Simulation summary

Cs2SiAs2 (#72) | DFT (r2SCAN) | lattice thermal conductivity in its best direction at 300 K by the Boltzmann equation in r2SCAN: 2.18 W/(m K)
LaCu2Ga2 (#139), spin-orbit: if heavy | linear response in r2SCAN | electron-phonon coupling λ: 0.78
MgZn4Se5 (I-4), temperature: 600, bands: hse06, carriers: electrons, doping: 19 | AMSET without the carriers' screening of phonons (r2SCAN's bands fitted to HSE06's, with spin-orbit coupling) | Seebeck coefficient with 10¹⁹ electrons per cm³ at 600 K by AMSET: -166 μV/K | peak power factor with electrons at 600 K by AMSET: 4.0 μW/(cm K²) | peak power factor with electrons at 600 K by AMSET along the best axis: 4.1 μW/(cm K²) | ratio of the best axis's peak power factor with electrons at 600 K by AMSET to the worst axis's at that doping: 1.0 | peak figure of merit with electrons at 600 K for an assumed lattice: 0.20
MnVO4 (#74) | DFT (r2SCAN) | shear modulus: 76 GPa | Young's modulus: 189 GPa
barium copper tin sulfide (BaCu2SnS4) (#152) | r2SCAN+rVV10 with the gap of HSE06, with independent particles | highest principal long-wave refractive index: 2.65 | energy of the single oscillator that stands for its dispersion: 4.2 eV
Li2Pt2Sn (P-3m1) | r2SCAN+rVV10 | volume: 18.0 Å³ per atom
Co2O3 (Pbcn), (010) surface, no spin | DFT (r2SCAN) | surface energy: 2.39 J/m²
Ti2NbCo3 (#74) | DFT (r2SCAN) | formation energy: -0.30 eV per atom
Hg2ZnS3 (Cmc21) | hybrid DFT (HSE06) | calculated least direct gap: 1.26 eV | calculated band gap with spin-orbit coupling: 1.25 eV | density: 6.57 g/cm³ | energy above competing phases: 6 meV/atom
Li7TaO6 (#146) | hybrid DFT (HSE06) | static dielectric constant: 12.7
Sc3InS6 (#146) | derived from AMSET without the carriers' screening of phonons (r2SCAN's bands fitted to HSE06's, with spin-orbit coupling), and from the phonons' Boltzmann equation (r2SCAN) | peak figure of merit with electrons at 600 K for the lattice scaled from 300 K: 0.304
Cs6BaCl8 (#225) | DFT (r2SCAN) | calculated band gap: 5.59 eV
1T-SiTe2 (P-3m1) | vdW-DF3-opt2 | density: 5.73 g/cm³ | energy above competing phases: 69 meV/atom | states at Fermi level: 0.58 per eV per atom [measured: SiTe2 (phase not stated): density 4.39 g/cm³]
FeOCl-type titanium nitride bromide | r2SCAN+D4 | net magnetic moment: 0.00 μB per atom
Sc4SiTe3 (P2/c) | r2SCAN+rVV10 | ratio of the second-greatest to the greatest of the three principal plasma energies: 0.72 | share of sunlight that a flat surface absorbs: 61 % | plasmonic quality −ε1/ε2 at 800 nm: 0.00 | reflectance at 800 nm: 34 % | contrast of the reflectance between polarisations at 800 nm: 6 points
AlSe (P63/mmc) | AMSET without the carriers' screening of phonons (r2SCAN's bands fitted to HSE06's, with spin-orbit coupling) | mobility of electrons at 600 K by AMSET: 46 cm²/(V s) | peak power factor with electrons at 600 K by AMSET: 21.4 μW/(cm K²) | Seebeck coefficient with 10¹⁹ electrons per cm³ at 600 K by AMSET: -402 μV/K | peak figure of merit with electrons at 600 K for an assumed lattice: 0.82 | mobility of electrons at 600 K by AMSET along the second-best axis: 46 cm²/(V s) | rate at which polar phonons scatter electrons in the pure crystal at 600 K: 74.8 per ps
ScTi2N2 (#71) | DFT (r2SCAN) | phonon-limited resistivity at 300 K along the best direction in r2SCAN, with any correction for spin-orbit coupling: 23.51 μΩ cm
zirconium digermanide (ZrGe2) (#63) | a learned potential, at 300 K with vibrations, on a structure that the potential relaxed and DFT didn't | volume at 300 K with vibrations by a learned potential: 18.09 Å³ per atom [measured: volume 17.78 Å³/atom (diffraction)]
CaMg2As2 (#164), (10-12) surface | DFT (r2SCAN) | surface energy: 0.80 J/m²
Li2SbF5 (#8) | optB86b-vdW | volume: 14.2 Å³ per atom
AgGaTeS (#24) | TASK | calculated excess of the least direct gap over the band gap in TASK: 0.02 eV
La2CoGaO6 (R-3) | r2SCAN+U | bulk modulus: 195 GPa
Ba3Mo2O9 (#167) | hybrid DFT (HSE06) (remark: without LO-TO splitting) | highest zone-center phonon frequency: 877 cm⁻¹
ScHf2N3 (P-3m1) | linear response in PBEsol | electron-phonon coupling λ: 0.50